Calculated properties

Calculations on LiC12 in P6/mmm (+2.4% uniaxial strain along [1-100]) with PBE+D3(BJ) yield a volume of 8.8 Å³ per atom.
Calculations on cubic AgCo in Pm-3m, No. 221 with MACE-MPA-0 (machine-learned potential) yield a volume of 14.7 Å³ per atom.
Calculations on CuPt-ordered GaAlAs$_{2}$ in R3m, No. 160 with SevenNet-0+D3(BJ) (machine-learned potential) yield a volume of 22.8 Å³ per atom.
Calculations on tetragonal Nb$_{3}$Zr$_{2}$C$_{2}$N$_{3}$ in I4mm, No. 107 (+1.5% (100) biaxial strain) with DFT (PBE) yield a volume of 11.8 Å³ per atom.
Calculations on orthorhombic AlB$_{3}$N$_{4}$ in Pmm2, No. 25 (pressurized to 2 GPa) with DFT-LDA yield a volume of 9.5 Å³ per atom.
In the lab, unstrained Sb2Se2Te (R3m) shows a volume of 28.79 Å³/atom (diffraction). With DFT-LDA, we obtain for rhombohedral Sb$_{2}$Se$_{2}$Te in R-3m, No. 166 (+1% (0001) biaxial strain) a volume of 27.1 Å³ per atom.
Calculations on CoAl3 in P4/mmm (+2.4% biaxial strain in the (001) plane) with PET-OMat-S (machine-learned potential) yield a volume of 14.5 Å³ per atom.
Calculations on orthorhombic GeAs$_{2}$S$_{2}$Te$_{2}$ in Imm2, No. 44 with PET-MAD-S 1.6 (machine-learned potential) yield a volume of 25.3 Å³ per atom.
Calculations on hexagonal Al$_{3}$Ta$_{2}$C$_{4}$ in P6$_{3}$/mmc, No. 194 with r2SCAN meta-GGA yield a volume of 11.1 Å³ per atom.
With PET-OMAD-S (machine-learned potential), we obtain for monoclinic Al$_{3}$Ga$_{3}$As$_{2}$Sb$_{4}$ in Cm, No. 8 a volume of 26.8 Å³ per atom.
With DFT (PBE), we obtain for GeTa2C2Sn in P3m1 (+1% biaxial strain in the (0001) plane) a volume of 17.6 Å³ per atom.
With PET-OMAD-S (machine-learned potential), we obtain for hexagonal niobium phosphide (NbP) in P-6m2, No. 187 a volume of 15.5 Å³ per atom.
With DFT (PBEsol), we obtain for orthorhombic TaTi in Cmmm, No. 65 (+3% uniaxial deformation along [100]) a volume of 17.1 Å³ per atom.
Measurements on S (Fddd) find a volume of 25.76 Å³/atom (298 K, diffraction). Calculations on trigonal sulfur (S) in P3$_{1}$21, No. 152 with DFT (PBE) (remark: doubtful: it relaxed to a cell whose proportions differ from the given one's by over 8%) yield a volume of 33.1 Å³ per atom.
With DFT (PBEsol), we obtain for orthorhombic NiPtCoMn in Pmm2, No. 25 (+1% (100) biaxial strain) a volume of 12.4 Å³ per atom.
Calculations on rhombohedral VYN$_{2}$Br$_{2}$ in R3m, No. 160 (pressurized to 1 GPa) with PBE+D3(BJ) yield a volume of 17.5 Å³ per atom.
Calculations on tetragonal Zn$_{2}$Mg$_{3}$O$_{5}$ in I4/mmm, No. 139 (pressurized to 20 GPa) with DFT (PBE) yield a volume of 8.9 Å³ per atom.
With r2SCAN meta-GGA, we obtain for trigonal ScCdCuO$_{3}$ in P3m1, No. 156 a volume of 11.8 Å³ per atom.
With DFT (PBE), we obtain for triclinic Ir$_{2}$CrMnLaAs$_{12}$ in P-1, No. 2 a volume of 18.6 Å³ per atom.
Calculations on tetragonal TaScBa$_{2}$O$_{6}$ in P4/mmm, No. 123 (-3.6% (001) biaxial strain) with PET-OMat-S (machine-learned potential) yield a volume of 13.8 Å³ per atom.
With PET-OMat-S (machine-learned potential), we obtain for AlFe$_{2}$O$_{4}$ spinel a volume of 10.4 Å³ per atom.
Calculations on Ge5SSe2Te2 in Cm with DFT (PBEsol) yield a volume of 23.0 Å³ per atom.
In experiments on unstrained BN (P63/mmc), the volume is 9.04 Å³/atom (diffraction). Calculations on h-boron nitride (-1.2% uniaxial deformation along [11-20]) with rev-vdW-DF2 yield a volume of 8.9 Å³ per atom.
Calculations on monoclinic GaAl$_{2}$InSc$_{4}$N$_{8}$ in P2/m, No. 10 (+1% uniaxial deformation along [010]) with DFT (PBEsol) yield a volume of 10.6 Å³ per atom.
Calculations on Pb4AsTe2Br in P1 (P1 order) with DFT-LDA yield a volume of 30.3 Å³ per atom.
With PET-OMAD-S (machine-learned potential), we obtain for InTi$_{2}$N MAX phase (+3% uniaxial deformation along [0001]) a volume of 14.2 Å³ per atom.
Calculations on trigonal BeGeBi$_{2}$ in P3m1, No. 156 with PET-OMAD-S (machine-learned potential) yield a volume of 27.6 Å³ per atom.
In experiments on Fe2SiO4 (Fd-3m), the volume is 9.98 Å³/atom (293 K, diffraction). Calculations on γ-iron orthosilicate in Fd-3m, No. 227 with DFT (PBEsol) yield a volume of 9.7 Å³ per atom.
In experiments on Sb (R-3m), the volume is 30.14 Å³/atom (diffraction). Calculations on cubic antimony (Sb) in Im-3m, No. 229 with r²SCAN+D4 yield a volume of 26.4 Å³ per atom.
In the lab, ZnGeAs2 (I-42d) shows a volume of 22.40 Å³/atom (diffraction). Calculations on tetragonal zinc germanium arsenide (ZnGeAs$_{2}$) in P-4m2, No. 115 with DFT-LDA yield a volume of 21.8 Å³ per atom.
Experiment gives SiO2 (Fd-3m) a volume of 15.04 Å³/atom (diffraction). Calculations on ideal beta-cristobalite silica with DFT (PBEsol) yield a volume of 17.4 Å³ per atom.
With DFT (PBEsol), we obtain for cubic CoMoSi in F-43m, No. 216 (-3% (001) biaxial strain) a volume of 13.4 Å³ per atom.